With WC, we obtain for CrTe2 (space group C2/m) (120° magnetic spiral) a net spin moment of 0.00 Bohr magnetons per atom. Experimentally, CrTe2 (P-3m1) has a saturation moment per atom of 0.5667 μB.
With HSE06, we obtain for MnCu4Te4 (space group I-42m) a formation energy from the elements of -0.24 eV/atom.
Calculations on Mo6Al7 (space group R-3m) (-1% uniaxial strain along [0001]) with r²SCAN+D3(BJ) yield a density of states N(E) averaged over approximately EF ± 0.4 eV of 0.516 states/eV per atom, a strain energy of 1.683 meV per atom and an axial stress under uniaxial loading (tensile positive) of -3.608 GPa.
With LDA, we obtain for In2Au3 (space group P-3m1) a density of states N(E) averaged over approximately EF ± 0.2 eV of 0.282 states/eV per atom.
With SevenNet-l3i5 (machine-learned potential), we obtain for SnZn6Sc6Ge2 (space group C2/m) an average volume per atom of 18.1 Å^3/atom.
With evGW0@r²SCAN, we obtain for AgHgSI (space group Pmma) (+0.8% biaxial strain in the (001) plane) a calculated Eg^dir of 2.587 eV.
Calculations on InCoZrMg (space group F-43m) (lattice fixed to that of MgZrIrIn) with PBEsol+DMFT yield a largest local d moment surviving at long times in the paramagnet of 0.091 Bohr magnetons and a largest instantaneous d-shell magnetic moment of 1.376 Bohr magnetons.
With r2SCAN, we obtain for Pb3CdSeTe3 (space group Cm) (+3% biaxial strain in the (001) plane) a calculated band gap of 0.86 eV.
With PBEsol, we obtain for ordered SrSn0.75Si0.25 (space group Pmm2) (uniaxially strained by +3% along [001]) a density of states N(E) averaged over approximately EF ± 0.2 eV of 0.471 states/eV per atom, a strain energy of 5.037 meV per atom and an axial stress under uniaxial loading (tensile positive) of 1.635 GPa.
Calculations on Zr4GeC2Se (space group P-6m2) with r2SCAN yield an average volume per atom of 16.6 Å^3/atom.
With PBEsol, we obtain for In2Sc2YN5 (space group R3m) (uniaxially strained by +1.5% along [0001]) an average volume per atom of 12.5 Å^3/atom.
With HSE06, we obtain for Cu5Ru (space group Cmmm) (pressurized to 5 GPa) an average volume per atom of 11.9 Å^3/atom.
With LDA, we obtain for MnGeSe4 (space group C2/m) (non-spin-polarized) a density of states N(E) averaged over approximately EF ± 0.4 eV of 1.017 states/eV per atom.
Calculations on In2Pd6B (space group Fm-3m) with PET-MAD-S 1.6 (machine-learned potential) yield a Hill-averaged shear modulus GH of 52.30 GPa, an E_VRH of 140.6 GPa, an elastic stiffness coefficient c11 of 211.8 GPa, an elastic stiffness coefficient c12 of 119.8 GPa, an elastic stiffness coefficient c44 of 56.98 GPa and a ν_VRH of 0.344.
Calculations on Sn2Mn2Lu (space group I4/mmm) with MS-PBEl (remark: not the ground state) yield a density of states N(E) averaged over approximately EF ± 0.2 eV of 0.602 states/eV per atom, a spin polarisation of the electronic states near the Fermi level of -14.30 % and a maximum site-projected spin moment of 2.674 Bohr magnetons.
Calculations on PtB (space group Cmcm) with r2SCAN yield a D_calc of 15.81 g/cm^3, an avg. NN distance rNN of 1.995 angstrom, a lattice parameter along the a axis of 3.528 angstrom, a cell parameter along the b axis of 7.533 angstrom, a unit cell dimension c of 3.255 angstrom and an average distance from the Pt site to its 7 nearest neighbors of 2.437 angstrom. Experiment gives PtB (hexagonal, P63/mmc) a density of 17.25 g/cm³ (theoretical density).
With SOGGA11, we obtain for Sn4Pd3NiZr4 (space group Fmm2) (remark: doubtful: it includes the strain energy of another functional's geometry) a formation energy from the elements of -0.49 eV/atom.
Calculations on Fe2RuSr3O9 (space group P-3m1) with PET-OMat-S (machine-learned potential) yield an average volume per atom of 12.4 Å^3/atom.
With r2SCAN, we obtain for Pb2IrBiO6 (space group R-3) a lowest zone-center optical phonon frequency (negative if imaginary) of 77.25 cm-1.
With PBEsol, we obtain for CuScBaSe3 (space group Cmcm) (uniaxially strained by -1.5% along [100]) an average electron effective mass of 0.66 m₀.
Calculations on Ni3CrAs2 (space group Ibam) with PBEsol (remark: without LO-TO splitting) yield a maximum zone-center phonon frequency (no LO-TO splitting) of 318 cm-1.
With PBEsol, we obtain for Pt2NiCo4Ru (space group R-3m) an average volume per atom of 12.2 Å^3/atom.
Calculations on PbCu2AgSe4 (space group I-42m) with LDA yield a density of states N(E) averaged over approximately EF ± 0.2 eV of 0.537 states/eV per atom.
With r²SCAN+D3(BJ), we obtain for C26H12Br4GaS14 (space group P21/m) (-0.8% (001) biaxial strain) a maximum first-shell Br–neighbour separation r_max of 2.342 angstrom.